NbMoN$_{2}$ [#174] by PET-OMat-S (machine-learned potential) → volume 11 Å³ per atom
In$_{2}$AlAs$_{2}$Sb [#156], under 4 GPa pressure by SCAN → volume 27 Å³ per atom
Sn$_{2}$Ge$_{2}$SSe$_{3}$ [#6], under 1.5 GPa pressure by r²SCAN+rVV10 → volume 24 Å³ per atom
HfZr$_{4}$NbN$_{6}$ [#8], (001) plane strained biaxially by -3% by r2SCAN meta-GGA → volume 11 Å³ per atom
delta′-niobium(III) nitride [#194] by r2SCAN meta-GGA → volume 11 Å³ per atom [measured: volume 10.55 Å³/atom (diffraction)]
In$_{2}$Ga$_{2}$SbAs$_{3}$ [#160] by PET-OMat-S (machine-learned potential) → volume 28 Å³ per atom
PbZnSSe [P3m1] by DFT (PBE) → volume 29 Å³ per atom
Rb$_{2}$FCl [#28], -1.5% axial strain in the [100] direction by DFT (PBE) → volume 33 Å³ per atom